Zirconium-site cadmium in ferroelectric orthorhombic ZrO₂ (25% Cd substitution) was studied in DD-r2SCANH, where its theoretical largest eigenvalue gap in the neighborhood of the Fermi level equals 2.999 eV, its net spin magnetic moment per cell equals 2 μB and its maximum local spin moment equals 0.675 μB. In experiments on undoped ZrO2 (phase not stated), the band gap is 5.8 eV (indirect).

Within N12, neutral hydrogen in an interstitial position in HfRuPdGa (I4̄m2) (pure-element reservoirs, 32-atom supercell) (remark: doubtful: it includes the strain energy of another functional's geometry) is found to have an energy of formation of 0.4 eV.

A (112̄0)-oriented surface of CaScCu₂Ge₂ (P3̄m1) (thickness t = 4.2 Å) was studied in DFT-HSE06 (remark: doubtful: it includes the strain energy of another functional's geometry), where its specific surface energy equals 1.3 J m-2.

Within DFT-PBEsol, a (100)-oriented surface of ScNiAlN (P4/nmm) (thickness t = 8.3 Å) is found to have a specific surface energy of 1.7 J m-2.

Within GAM, aluminum-site silver in rock-salt AlN (1 of 27 replaced) (remark: doubtful: the moment doesn't fit the electron count, so bands are partly filled on this k-mesh) is found to have a net spin magnetic moment per cell of 1.552 μB and a maximum local spin moment of 0.394 μB.

Within DFT-PBEsol, a neutral Ti-on-W antisite in WTiO4 (P21) (24-atom cell) is found to have a DOS within ~0.4 eV of EF of 0.412 states/eV per atom.

Gallium-site bismuth in hexagonal GaP (12.5% Bi substitution) was studied in r2SCANh, where its theoretical largest eigenvalue gap in the neighborhood of the Fermi level equals 0.762 eV and its theoretical electronic gap between occupied and empty levels equals 0.762 eV. In experiments on GaP (P63mc), the band gap is 2.19 eV (nanostructure, film, 10 K, photoluminescence excitation).

CuCd₂InS₄ (Fmm2) was studied in DFT-HSE06, where its 589 nm reflectivity equals 24.82 %, its real refractive index (589 nm) equals 2.909, its k (589 nm) equals 0.446, its real refractive index (193 nm) equals 2.858 and its k (193 nm) equals 1.399.

A (001)-oriented surface of CsYbI₃ (Pnma) (thickness t = 4.2 Å) was studied in DFT-r2SCAN, where its specific surface energy equals 0.2 J m-2.

Within DFT-HSE06, a (100)-oriented surface of ScSeS (P2₁) (thickness t = 14.7 Å) (remark: doubtful: the cells may differ in a second way, such as a distortion that only some of them made, so their differences needn't come from the stated change) is found to have an electron affinity of 3.6 eV.

Within HISS, neutral antisite platinum on the zirconium sublattice in Zr₂PtPdGa₂ (P6̄m2) (36-site supercell) is found to have a DOS within ~0.4 eV of EF of 0.434 states/eV per atom.

Within DFT-HSE06, Zn₃SSe₂ (P3m1) is found to have a theoretical largest eigenvalue gap in the neighborhood of the Fermi level of 2.542 eV and a theoretical electronic gap between occupied and empty levels of 2.542 eV.

Within DFT-r2SCAN, IrRhCoCu (P3m1) is found to have a DOS within ~0.4 eV of EF of 0.731 states/eV per atom, a spin polarization P close to the Fermi level of -11.75 % and a maximum local spin moment of 2.116 μB.

Within DFT-PBEsol, a (100)-oriented surface of YRh₂Zn₂ (P4/mbm) (thickness t = 18.0 Å) is found to have a DOS within ~0.2 eV of EF of 0.395 states/eV per atom.

Within DFT-PBEsol, Ca₆HfS₈ (Fm3̄m) is found to have a volume of 23 Å³/atom.

Within WC, a (100)-oriented surface of BaAg₄Sb₂ (P4₂/mnm) (thickness t = 4.2 Å) is found to have a DOS within ~0.2 eV of EF of 0.248 states/eV per atom.